DFT results

Formula; Space group; Functional; Heat of formation [eV atom⁻¹]; experiment
TiMo2; No. 139; DFT-PBE; -0.15; -
InSiAsO6; P312; DFT-r2SCAN; -2.05; -
NaSi(CN2)N; No. 29; DFT-r2SCAN; -0.72; -
NbSe2I2; No. 2; HSE06+D3; -0.66; -
Tl2Sb4O9; P3; r2SCAN+rVV10; -1.39; -
perovskite KTaO3; -; DFT-r2SCAN; -2.93; formation enthalpy = -1408 kJ/mol (perovskite, powder, calorimetry)
CaPoO3; No. 62; DFT-r2SCAN; -2.02; -
BaSnF6; No. 166; DFT-r2SCAN; -3.36; -